crystal, symmetry, system, functional, remark, result, lab value
MoPt3Si5, P3m1, -, r2SCAN, -, formation energy -0.3 eV per atom, -
tetragonal Nb₂Ru, I4/mmm, -, LDA, -, density of states within about 0.2 eV of the Fermi level 0.919 states/eV per atom; mean Fermi velocity 4.064 10⁵ m/s, -
monoclinic Nb₂SnReSe₈, Cm, -, r2SCAN+rVV10, -, lattice constant a 13.04 Å; lattice constant b 3.444 Å; lattice constant c 12.35 Å; density 6.819 g/cm³; mean distance to the nearest neighbour 2.577 Å; β of the conventional cell 99.83 °, -
RhSeBr, P3m1, on the lattice of RhTeBr, r2SCAN+rVV10, -, bulk modulus 14 GPa, -
orthorhombic BaCa₂Sn, Cmcm, -, r2SCAN, -, volume 40 Å³ per atom, -
triclinic Mn₅FePt₂Ni₈, P1̄, -3% isotropic strain within the (001) plane, PBEsol, doubtful, lattice constant a 4.243 Å; lattice constant b 6.540 Å; lattice constant c 6.839 Å; density 11.06 g/cm³; mean distance to the nearest neighbour 2.452 Å; shortest distance from Ni to its first shell of neighbours 2.441 Å, -
monoclinic LiAuH₂S₂, Pm, -, rSCAN, -, calculated smallest direct gap 0.973 eV, -
VSnO2, R-3m, -, r2SCAN, -, magnetic moment 0.5 μB per atom, -
trigonal SrCd₂Bi₂, P3̄m1, -, MACE-MPA-0 (machine-learned potential), -, formation energy -0.4 eV per atom, -
tetragonal CoAg₆Al, P4/mmm, -, PBEsol, not the ground state, volume 16 Å³ per atom, -
monoclinic Ba₃Sr₂CaPd₃Ag₃, C2, -1% isotropic strain within the (100) plane, HSE06, -, calculated band gap 0.0 eV, -
TiGeO4, I-4m2, -, evGW0@r2SCAN, -, calculated band gap 4.9 eV, -
trigonal InB₇P₆As₂, P3m1, -, PBEsol, -, density of states within about 0.4 eV of the Fermi level 0.115 states/eV per atom, -
Ti2WMoCo8, P3m1, -, EAM (force field), without LO-TO splitting, highest zone-center phonon 408 cm⁻¹, -
TaNi6Cd, P4/mmm, -, BEEF-vdW, -, volume 13 Å³ per atom, -
Ni, Fm-3m, +1% biaxial strain in the (110) plane, LDA, -, density of states within about 0.2 eV of the Fermi level 1.673 states/eV per atom; mean Fermi velocity 2.832 10⁵ m/s; spin polarisation near the Fermi level -78.77 %; largest spin moment on one atom 0.605 μB; magnetocrystalline anisotropy (positive for an easy axis) 0.018 meV/atom; magnetocrystalline anisotropy per volume (positive for an easy axis) 0.285 MJ/m³, "unstrained Ni (Fm-3m): ordered moment 0.62 μB (for Ni, neutron scattering), magnetic anisotropy constant -0.0051 MJ/m³ (287 K, K1 from magnitude only, higher anisotropy constants neglected, approach to saturation)"